Crystal, Symmetry, System, lab value, Method, Result
delafossite GaCuO2, No. 166, -, "band gap = 2.55 eV (powder, optical absorption)", DD-r²SCANH with spin-orbit coupling, calculated bandgap 2.86 eV
Ta6Mo, C2/m, (100) surface, -, r2SCAN, E_surf 2.79 J/m^2
BiGeTe3, No. 162, -, -, HSE06, calculated bandgap 0.83 eV
NaCs3S2, No. 72, -, -, perturbation theory (r²SCAN), high-frequency dielectric constant ε_∞ used in the AMSET calculation 3.6
InGaBi2, P-4m2, (112) surface, -, PBEsol, E_surf 0.40 J/m^2
InNaCl3, No. 162, -, -, HSE06, calculated E_g^dir 3.99 eV; calculated band gap with SOC 3.99 eV
Tm2GaGe, P21/m, -, -, "phonons alone in r²SCAN, at 300 K", electron MFP at 300 K from r²SCAN 5.7 nm
PaBa2O4, No. 55, (210)-oriented surface, -, r2SCAN, E_surf 0.67 J/m^2
spinel Co2ZnO4, -, "(111)-oriented surface, spin-restricted", -, r2SCAN, E_surf 2.33 J/m^2
ZnCdTe2, No. 122, elements: Cd and Zn, -, HSE06, minimum Cd/Zn site-exchange energy 0.08 eV
alpha-LiAlO2, R-3m, -, -, r2SCAN, shear modulus G 115 GPa; E 278 GPa
UCrO4, No. 60, -, -, r2SCAN, thermal-conductivity-weighted median phonon mean free path at 300 K from r2SCAN BTE calculations 63.6 nm; four-phonon scattering fraction for heat-carrying modes at 300 K from the Boltzmann transport equation with r2SCAN 2.4 %